## WMoSe2Te2 (P3m1, trigonal)
MS2 results
computed band gap: 0.63 eV

## Sn3SSe5 (P3m1, trigonal), on the lattice of Pt3SSe5
LDA results
computed band gap: 0.00 eV
experiment: unstrained Sn3SSe5 (alloy, P-3m1): optical gap 1.41 eV (300 K, piezoreflectance)

## Na6NP (P-6m2, hexagonal)
PBE0 results
computed band gap: 0.96 eV

## HfNb3Al2C2 (P3m1, trigonal)
PBEsol results
computed band gap: 0.00 eV

## Mn2CoPt (P4/mmm), on the lattice of Mn2CoNi
LDA results
computed band gap: 0.00 eV

## ordered Cd0.75Zn0.25Se (P3m1, trigonal), -2.25% biaxial strain in the (0001) plane
TASK results
computed band gap: 2.01 eV

## AuAlHf2O6 (Pmm2, orthorhombic), at 5 GPa
HSE06@PBE results
computed band gap: 1.86 eV

## TiSi2O6 (C222), -1.2% biaxial strain in the (100) plane
LDA results
computed band gap: 4.35 eV

## Cd2Hg6SeSTe6 (R3m)
PBEsol results
computed band gap: 0.00 eV

## In2GaScSb4 (P3m1)
PBEsol results
computed band gap: 0.00 eV

## ordered Cd0.5Hg0.5S (Pmm2, orthorhombic)
PBE results
computed band gap: 0.19 eV

## BaPbZr2O6 (Pmm2, orthorhombic), -1% biaxial strain in the (001) plane
HSE06@PBE results
computed band gap: 5.00 eV